Calculated properties

Calculations on ordered Sn₀.₀₆₂₅Ge₀.₇₅Si₀.₁₈₇₅ (space group P3m1) (biaxial ε∥ = +3%, (0001) plane) with DFT (r2SCAN) yield a lattice parameter a of 4.129 Å, a unit cell dimension c of 26.15 Å, a mass density of 4.621 g/cm³, a mean distance to the closest neighbouring atom of 2.461 Å, a shortest bond length from Si to its first coordination sphere of 2.399 Å and a largest Si–ligand distance in the first coordination shell of 2.498 Å. In experiments on CrSi2 (P6222) at ambient pressure, a = 4.428, c = 6.368 Å (polycrystal, 94% dense, powder XRD). In experiments on CrSi2 (hexagonal, P6222) at ambient pressure, the density is 5 g/cm³ (theoretical density). With DFT (r2SCAN), we obtain for C40 chromium disilicide (space group P6₂22) (at 15 gigapascals) a lattice parameter a of 4.277 Å, a unit cell dimension c of 6.201 Å, a mass density of 5.486 g/cm³, a mean distance to the closest neighbouring atom of 2.407 Å, a shortest bond length from Si to its first coordination sphere of 2.406 Å and a largest Si–ligand distance in the first coordination shell of 2.473 Å. With DFT (r2SCAN), we obtain for Mg4Zn3O7 (space group I4/mmm) (-4.5% biaxial strain in the (001) plane) a lattice parameter a of 2.856 Å, a unit cell dimension c of 31.06 Å, a mass density of 5.315 g/cm³, a mean distance to the closest neighbouring atom of 2.019 Å, a shortest bond length from Zn to its first coordination sphere of 2.019 Å and a largest Zn–ligand distance in the first coordination shell of 2.325 Å. With DFT (r2SCAN), we obtain for Al3P2As (space group C222) (at 4.5 GPa) a lattice parameter a of 5.452 Å, a b of 16.35 Å, a unit cell dimension c of 5.452 Å, a mass density of 2.976 g/cm³, a mean distance to the closest neighbouring atom of 2.349 Å and a shortest bond length from P to its first coordination sphere of 2.338 Å. In experiments on Mg3P2 (anti-Mn2O3 type, Ia-3), the density is 2.06 g/cm³ (298 K). Calculations on trimagnesium diphosphide (Mg₃P₂) (space group P3̄m1) with DFT (PBEsol) yield a lattice parameter a of 4.136 Å, a unit cell dimension c of 6.481 Å, a mass density of 2.332 g/cm³ and a mean distance to the closest neighbouring atom of 2.579 Å. With DFT (r2SCAN), we obtain for Al₂Se₂Te (space group I4₁md) (at 2 gigapascals) a lattice parameter a of 7.180 Å, a unit cell dimension c of 10.49 Å, a mass density of 4.169 g/cm³, a mean distance to the closest neighbouring atom of 2.424 Å, a shortest bond length from Te to its first coordination sphere of 2.561 Å and a largest Te–ligand distance in the first coordination shell of 2.561 Å. In experiments on unstrained Co2CaSi2 (I4/mmm), a = 3.916, c = 9.918 Å (X-ray diffraction). With DFT (r2SCAN), we obtain for Co₂CaSi₂ (space group I4/mmm) (ε_[110] = +2%, uniaxial) a lattice parameter a of 3.901 Å, a unit cell dimension c of 9.815 Å, a mass density of 4.762 g/cm³, a mean distance to the closest neighbouring atom of 2.413 Å, a shortest bond length from Co to its first coordination sphere of 2.259 Å and a largest Co–ligand distance in the first coordination shell of 2.259 Å. With DFT (r2SCAN), we obtain for ordered Sn₀.₅Ge₁.₅C (space group Cm) (at 4 gigapascals) a lattice parameter a of 11.84 Å, a b of 3.288 Å, a unit cell dimension c of 5.328 Å, a mass density of 6.290 g/cm³, a mean distance to the closest neighbouring atom of 1.888 Å and a shortest bond length from Ge to its first coordination sphere of 2.001 Å. With DFT (r2SCAN), we obtain for GaCdInF₆ (space group P312) (biaxial ε∥ = +3.6%, (0001) plane) a lattice parameter a of 5.809 Å, a unit cell dimension c of 5.275 Å, a mass density of 4.427 g/cm³, a mean distance to the closest neighbouring atom of 2.049 Å, a shortest bond length from Ga to its first coordination sphere of 1.917 Å and a largest Ga–ligand distance in the first coordination shell of 1.917 Å. With DFT (r2SCAN), we obtain for MgSbSe₂I (space group C2/m) a lattice parameter a of 13.54 Å, a b of 4.058 Å, a unit cell dimension c of 10.35 Å, a mass density of 5.033 g/cm³, a mean distance to the closest neighbouring atom of 2.702 Å and a conventional unit-cell parameter β of 91.67 °. Measurements on Sr2Ta2O7 (Cmcm) find a = 3.938, b = 27.199, c = 5.693 Å (on the paper's own axes). With DFT (r2SCAN), we obtain for strontium pyrotantalate (Sr₂Ta₂O₇) (space group Cmcm) (at 15 gigapascals) a lattice parameter a of 3.898 Å, a b of 25.63 Å, a unit cell dimension c of 5.545 Å, a mass density of 7.781 g/cm³, a mean distance to the closest neighbouring atom of 1.997 Å and a shortest bond length from O to its first coordination sphere of 1.819 Å. Calculations on SnSi4C (space group Imm2) with DFT (r2SCAN) yield a lattice parameter a of 3.667 Å, a b of 3.780 Å, a unit cell dimension c of 16.05 Å, a mass density of 3.629 g/cm³, a mean distance to the closest neighbouring atom of 2.221 Å and a shortest bond length from Sn to its first coordination sphere of 2.261 Å. With DFT (r2SCAN), we obtain for PbSnGe₂Si₈ (space group P1) (biaxial ε∥ = +1.2%, (010) plane) a lattice parameter a of 7.027 Å, a b of 6.944 Å, a unit cell dimension c of 7.056 Å, a mass density of 4.128 g/cm³, a mean distance to the closest neighbouring atom of 2.413 Å and a shortest bond length from Ge to its first coordination sphere of 2.413 Å. With r2SCAN+D3(BJ), we obtain for carbon dioxide (CO₂) (space group R3̄c) (at 1 gigapascals) (remark: doubtful) a lattice parameter a of 9.523 Å and a volumetric change of -7.735 %. Calculations on BiCa₂Br (space group R3̄m) (ε_[0001] = +1%, uniaxial) with hybrid DFT (HSE06) yield a lattice parameter a of 4.631 Å, a unit cell dimension c of 21.74 Å, a mass density of 4.554 g/cm³, a mean distance to the closest neighbouring atom of 3.177 Å, a shortest bond length from Bi to its first coordination sphere of 3.120 Å and a largest Bi–ligand distance in the first coordination shell of 3.120 Å. When SrSeO4 (monoclinic, P21/c) is measured, the density is 4.23 g/cm³. With DFT (r2SCAN), we obtain for strontium selenate (SrSeO₄) (space group I4₁/amd) a lattice parameter a of 7.501 Å, a unit cell dimension c of 6.613 Å, a mass density of 4.117 g/cm³ and a mean distance to the closest neighbouring atom of 1.793 Å. With DFT (PBEsol), we obtain for Ta2Nb3N5 (space group P-6m2) a lattice parameter a of 2.930 Å, a unit cell dimension c of 14.32 Å, a mass density of 11.08 g/cm³ and a mean distance to the closest neighbouring atom of 2.213 Å. With DFT (r2SCAN), we obtain for ordered Mg₀.₅Zn₀.₅O (space group P4/nmm) a lattice parameter a of 2.999 Å, a unit cell dimension c of 8.475 Å, a mass density of 5.303 g/cm³, a mean distance to the closest neighbouring atom of 2.101 Å, a shortest bond length from O to its first coordination sphere of 2.094 Å and a largest O–ligand distance in the first coordination shell of 2.145 Å. Calculations on PbCoRuO₆ (space group P312) with DFT (r2SCAN) yield a lattice parameter a of 5.038 Å, a unit cell dimension c of 4.910 Å, a mass density of 7.128 g/cm³, a mean distance to the closest neighbouring atom of 1.923 Å, a shortest bond length from Co to its first coordination sphere of 1.858 Å and a largest Co–ligand distance in the first coordination shell of 1.858 Å. With DFT (r2SCAN), we obtain for LiScC (space group F-43m) a lattice parameter a of 5.318 Å, a mass density of 2.822 g/cm³, a mean distance to the closest neighbouring atom of 2.303 Å, a shortest bond length from Li to its first coordination sphere of 2.303 Å and a largest Li–ligand distance in the first coordination shell of 2.303 Å. When Bi6Ca4O13 (Amm2) is measured, a = 7.206 Å (X-ray diffraction, on the paper's own axes). Calculations on Bi₆Ca₄O₁₃ (space group Amm2) (at 5 gigapascals) with hybrid DFT (HSE06) yield a lattice parameter a of 7.124 Å, a b of 16.95 Å, a unit cell dimension c of 5.820 Å, a mass density of 7.665 g/cm³, a mean distance to the closest neighbouring atom of 2.126 Å and a shortest bond length from O to its first coordination sphere of 2.025 Å. Calculations on Pb₄MgS₄Se (space group C2/m) with hybrid DFT (HSE06) yield a lattice parameter a of 13.78 Å, a b of 4.142 Å, a unit cell dimension c of 10.32 Å, a mass density of 6.889 g/cm³, a mean distance to the closest neighbouring atom of 2.759 Å and a conventional unit-cell parameter β of 119.8 °. With DFT (r2SCAN), we obtain for AlCdSbSe (space group R3m) a lattice parameter a of 4.350 Å, a unit cell dimension c of 21.25 Å, a mass density of 4.868 g/cm³, a mean distance to the closest neighbouring atom of 2.556 Å and a Sb–neighbour distance averaged over the 4 closest atoms of 2.687 Å. With DFT (r2SCAN), we obtain for PtSiS (space group Pca2₁) a lattice parameter a of 5.798 Å, a b of 5.886 Å, a unit cell dimension c of 5.746 Å, a mass density of 8.645 g/cm³, a mean distance to the closest neighbouring atom of 2.268 Å and a Si–neighbour distance averaged over the 4 closest atoms of 2.339 Å.